Task: estimate the r2SCAN+rVV10 result for β-SrBr2 (space group Fm-3m) (remark: without LO-TO splitting).
Answer: highest-frequency Γ mode without LO–TO splitting 119 cm-1

Q: What does r2SCAN give for Ca3LuPd4 (space group Im-3m)?
A: The theoretical band gap Eg is 0.00 eV.

Task: estimate the a calculation of effective masses (r2SCAN on HSE06's structure, without spin-orbit coupling) result for BeIn2O4 (space group I4/mmm).
Answer: hole effective mass in the lightest direction 0.90 m_0, vertical energy spacing from the valence band edge to the next band below 0.75 eV, min[E_CB2(k) − E_CB1(k)] for k near the CBM (r2SCAN) 3.76 eV and minimum splitting between the top two valence bands near the VBM 0.75 eV

Q: What does r2SCAN give for K2Ta4O11 (space group R-3c)?
A: The atomic volume is 12.4 Å³ per atom.

Task: estimate the PBEsol with the coupling to phonons result for AgCuSe2 (space group No. 115).
Answer: Sommerfeld constant γ 10.19 mJ/(mol K²)

Task: estimate the G₀W₀@r2SCAN result for NaB5C (space group No. 99).
Answer: lowest direct QP gap from one-shot GW starting from r2SCAN 2.58 eV and Eg,dir − Eg (G0W0 on r2SCAN) 0.17 eV

Q: What does r2SCAN give for Na2TeO4 (space group No. 55)?
A: The atomic volume is 12.4 Å³ per atom.
Experimentally, Na2TeO4 (Pbcn) has a volume of 13.22 Å³/atom (diffraction).

Q: What does r2SCAN+rVV10 give for Cs2LiInBi2 (space group No. 72)?
A: The calculated density is 5.85 g/cm^3 and the E_coh is 2.40 eV atom⁻¹.

Task: estimate the r2SCAN result for V5Al (space group No. 164).
Answer: net magnetic moment μ 0.00 Bohr magnetons per atom

Q: What does r2SCAN give for TiMo5P2 (space group I222)?
A: The calculated density is 8.41 g/cm^3, the energy above the convex hull of competing phases is 56 meV per atom, the E_coh is 5.45 eV atom⁻¹ and the density of states at the Fermi energy is 0.60 per eV per atom.

Q: What does r2SCAN+rVV10 give for AgSH (space group No. 160)?
A: The calculated density is 4.74 g/cm^3, the energy above the convex hull of competing phases is 38 meV per atom and the E_coh is 2.96 eV atom⁻¹.

Q: What does r2SCAN give for BiTi2NCl2 (space group No. 10)?
A: The photon-energy span of the optically clear window above the lowest-lying plasmon mode is 0.00 eV, the hyperbolic window width ΔE is 1.88 eV, the C* is 5, the CIELAB lightness is 75, the CIELAB a* is -4 and the b* is 2.

Q: What does r2SCAN+D4 give for RhTe6Cl3 (space group No. 167)?
A: The electron DOS mass is 3.40 m_0, the smallest vertical gap to the next band up among states near the conduction band edge is 0.00 eV, the electron effective mass in the lightest direction is 0.65 m_0, the electron effective mass in the heaviest direction is 1.70 m_0, the vertical energy gap from the conduction band edge to the next band up is 0.11 eV and the hole density-of-states effective mass is 1.13 m_0.

Task: estimate the PBEsol result for KAlTiO4 (space group No. 34).
Answer: atomic volume 16.0 Å³ per atom

Task: estimate the r2SCAN result for BaNiN (space group No. 131).
Answer: largest atomic magnetic moment 0.42 μ_B, μ_0M_s 0.00 T, unsigned degree of spin polarisation at EF 0.0 % and lowest energy among non-FM spin configurations, referenced to FM -11 meV per magnetic atom

Task: estimate the r2SCAN result for LiCdScF6 (space group No. 163).
Answer: calculated density 4.20 g/cm^3, energy above the convex hull of competing phases 32 meV per atom and E_coh 4.73 eV atom⁻¹

Task: estimate the r2SCAN result for KBi2VO6 (space group P1) (no spin).
Answer: atomic volume 15.5 Å³ per atom

Task: estimate the r2SCAN, for the best-conducting or the mean polarisation result for Li15Cu8Al6 (space group R-3m).
Answer: lowest plasmon energy (best-conducting or mean polarization) 3.05 eV

Task: estimate the r2SCAN result for ZrAuGa (space group No. 216).
Answer: calculated density 9.67 g/cm^3, energy above the convex hull of competing phases 31 meV per atom and E_coh 4.63 eV atom⁻¹

Q: What does r2SCAN+rVV10 give for LiSr2CuSb2 (space group No. 187)?
A: The maximum eigenvalue of the hole effective-mass tensor is 0.781 m_0, the vertical energy spacing from the valence band edge to the next band below is 0.00 eV and the limited electron DOS mass is 1.24 m_0.

Q: What does Boltzmann equation in PET-MAD, on a structure that the potential relaxed and DFT didn't give for Be5As6 (space group No. 119) (temperature: 300)?
A: The isotropic average of the lattice thermal conductivity κl at 300 K from MLP-based BTE calculations is 18.24 W/mK, the lattice thermal conductivity (LTC) along the highest-LTC direction, MLFF-based BTE, 300 K is 23.69 W/mK, the phonon thermal conductivity κph in the direction where it is lowest, from the Boltzmann equation with an ML potential at 300 K is 7.35 W/mK, the max-to-min anisotropy ratio of the phonon thermal conductivity at 300 K from BTE calculations with a machine-learned force field is 3.22, the mean lattice contribution to the thermal conductivity at 300 K with all elements monoisotopic (Boltzmann equation, machine-learnt potential) is 18.24 W/mK and the mean ratio of phonon linewidth to phonon frequency at 300 K from the Boltzmann equation with MLIP force constants is 1.2 %.

Task: estimate the r2SCAN result for MoZnAl2 (space group No. 139).
Answer: formation energy -0.30 eV atom⁻¹

Q: What does HSE06 give for BaMo3S3 (space group P63/m)?
A: The theoretical band gap Eg is 0.00 eV.

Q: What does r2SCAN+rVV10 give for LiHgI (space group No. 63)?
A: The photon-energy span of the optically clear window above the lowest-lying plasmon mode is 0.15 eV, the hyperbolic window width ΔE is 0.65 eV, the C* is 6, the CIELAB lightness is 71, the CIELAB a* is -3 and the b* is 5.

Task: estimate the r2SCAN result for Li4PdH4 (space group No. 139).
Answer: formation energy -0.46 eV atom⁻¹

Q: What does anisotropic Eliashberg theory in r2SCAN give for trigonal IrTe2?
A: The anisotropic Eliashberg Tc (r2SCAN) is 5.3 K.

Q: What does HSE06 give for Rb2SrP2O7 (space group No. 15)?
A: The theoretical smallest direct gap is 6.59 eV.

Task: estimate the r2SCAN result for Sc3RhC4 (space group No. 71).
Answer: atomic volume 11.6 Å³ per atom
When Sc3RhC4 (C2/m) is measured, the volume is 11.55 Å³/atom (diffraction).

Q: What does r2SCAN+rVV10 give for AgScSe2 (space group No. 156)?
A: The calculated density is 5.50 g/cm^3, the energy above the convex hull of competing phases is 38 meV per atom and the E_coh is 4.44 eV atom⁻¹.
When AgScSe2 (orthorhombic, AgErSe2 type, P212121) is measured, the density is 5.33 g/cm³ (X-ray density).

Q: What does r2SCAN+rVV10 with independent particles and HSE06's gap give for LaTeF (space group No. 194)?
A: The high-frequency dielectric constant ε∞ in the independent-particle approximation is 6.94, the spread in the absorption edge across light polarizations is 0.48 eV, the maximum theoretical power conversion efficiency (PCE) of a solar absorber layer 500 nm thick is 25.8 % and the optical absorption coefficient α at 589 nm is 2.18 per μm.

Task: estimate the r2SCAN result for Fe2BeSi (space group No. 123).
Answer: net magnetic moment μ 0.00 Bohr magnetons per atom

Task: estimate the r2SCANh result for NaMnBi (space group P4/nmm).
Answer: r²SCANh bandgap Eg 1.31 eV